First-principles data

| Compound | Symmetry | Case | experimental value | Theory | Remark | Result |
|---|---|---|---|---|---|---|
| AlRuSr2O6 | #225 | - | - | hybrid DFT (HSE06) | not the ground state | ΔEf -2.4 eV atom⁻¹ |
| ordered AlP0.5Sb0.5 | #160 | under an applied pressure of 1 GPa | - | DFT (r2SCAN) | - | V/N 24 A^3/atom |
| Ga2Zn2O5 | #160 | using the Cd2Ga2O5 cell parameters | - | DFT (r2SCAN) | - | mean nearest-neighbour (NN) spacing 2.038 Å; ⟨d⟩ from the Zn site to its 4 NNs 2.062 Å |
| CdIr2Ba | #166 | - | - | DFT (r2SCAN) | - | calculated bandgap 0.0 eV |
| Ca3MgSr2Ba6 | #44 | - | - | DFT (r2SCAN) | - | maximum first-shell Mg–neighbour separation r_max 4.010 Å |
| ordered Si0.1Ge0.9 | #119 | - | - | HISS | - | me* 0.26 mₑ |
| Ga4Al2PAs5 | #25 | - | - | DFT-PBEsol | - | ΔEf -0.4 eV atom⁻¹ |
| ordered Hf0.75Zr0.25Se2 | #164 | - | - | SOGGA | doubtful: it includes the strain energy of another functional's geometry | ΔEf -1.3 eV atom⁻¹ |
| ZrMoTiTe6 | R3 | - | - | DFT (r2SCAN) | - | mean density of states in a window of roughly ±0.4 eV centred on EF 0.383 states/eV per atom; DOS spin polarization near EF 16.39 %; maximum atom-resolved spin moment 1.866 μB |
| Ge2Si | #164 | +1.5% (0001) biaxial strain | - | DFT (r2SCAN) | - | ΔE vs. the undeformed cell 5.594 meV atom⁻¹; mean in-plane stress (negative in compression) 2.955 GPa |
| Sn2AuNi3 | #191 | - | - | SevenNet-l3i5 (machine-learned potential) | - | B0 120 GPa |
| ordered In0.5Ga1.5O3 | #148 | - | - | DFT-PBEsol | - | V/N 11 A^3/atom |
| α-silicon nitride | - | applied [0001]–[11-20] shear of +6.75% | unstrained Si3N4 (P31c): optical gap = 5.6 eV (powder, diffuse reflectance edge) | CAM-B3LYP | - | calculated bandgap 9.3 eV |
| LuMoN3 | Ama2 | - | - | PET-MAD-S 1.6 (machine-learned potential) | - | V/N 14 A^3/atom |
| Sn2PtS5Se | #156 | - | - | r2SCAN+D3(BJ) | - | me* 0.51 mₑ |
| Al3YO6 | #146 | uniaxial ε_[0001] = +2.25%, ε⊥ = 0 | - | DFT (r2SCAN) | - | ΔE vs. the undeformed cell 4.912 meV atom⁻¹; uniaxial stress σ (positive in tension) 7.146 GPa |
| CuSn2 | Fm-3m | - | - | DFT-PBEsol | without LO-TO splitting | top zone-centre optical mode 133 cm⁻¹ |
| AlCuIrHf | #216 | - | - | hybrid DFT (HSE06) | - | B0 183 GPa |
| Ca2Pd3Ga | R-3m | - | - | hybrid DFT (HSE06) | without LO-TO splitting | top zone-centre optical mode 230 cm⁻¹ |
| Au2LiNaF8 | #12 | - | - | PBE0 | - | V/N 15 A^3/atom |
| SrSnP2O8 | P-3 | - | SrSnP2O8 (C2/c): volume = 13.23 Å³/atom (293 K, diffraction) | vdW-DF3-opt1 | - | V/N 13 A^3/atom |
| ordered AlTe0.5Se0.5 | #187 | - | - | optPBE-vdW | - | ΔEf -0.6 eV atom⁻¹ |
| ordered CaS0.5Te0.5 | #160 | - | - | DFT-PBEsol | - | V/N 27 A^3/atom |
| AgInSe2 | #10 | - | - | vdW-DF2 | - | mean density of states in a window of roughly ±0.2 eV centred on EF 0.097 states/eV per atom |
| Pt3Cd | Pm-3m | on the lattice of Pt3In | - | hybrid DFT (HSE06) | doubtful | mean density of states in a window of roughly ±0.2 eV centred on EF 0.777 states/eV per atom; average vF 4.979 10⁵ m/s |
| Li2TaNbO6 | Amm2 | -0.5% biaxial strain in the (001) plane | - | DFT (r2SCAN) | - | lowest zone-center optical phonon frequency (negative if imaginary) 56.47 cm⁻¹ |
| Ti2InC | P63/mmc | -2.25% uniaxial strain along [0001] | - | DFT (r2SCAN) | without LO-TO splitting | top zone-centre optical mode 633 cm⁻¹ |
| silica (SiO2) | #72 | -3.6% (010) biaxial strain | - | rigid-ion Morse (force field) | - | ΔE vs. the undeformed cell 15.43 meV atom⁻¹; mean in-plane stress (negative in compression) -5.998 GPa |
| RuLaBa2O6 | #2 | +0.5% (100) biaxial strain | - | DFT-PBEsol | not the ground state | lowest zone-center optical phonon frequency (negative if imaginary) 56.23 cm⁻¹ |
| LaSb2O4I | #123 | - | - | hybrid DFT (HSE06) | - | lowest zone-center optical phonon frequency (negative if imaginary) -39.82 cm⁻¹ |
| Al2Ir3Fe | #164 | - | - | DFT-PBEsol | - | V/N 13 A^3/atom |
| V2SbS | #160 | - | - | BLYP | - | mean density of states in a window of roughly ±0.2 eV centred on EF 1.185 states/eV per atom; average vF 2.325 10⁵ m/s |